Simulation summary

We ran HSE06@PBE on SnSSe in P3m1 (on the lattice of ZrSSe) and found that its theoretical energy gap is 1.34 eV. Experiment gives SnSSe (alloy, P-3m1) a band gap of 1.59 eV (nanostructure, diffuse reflectance).

When ordered W0.5Mo0.5Te2 in P-6m2, no. 187 is calculated with rVV10 (remark: without LO-TO splitting), the highest Γ-point phonon frequency is 271 cm^-1.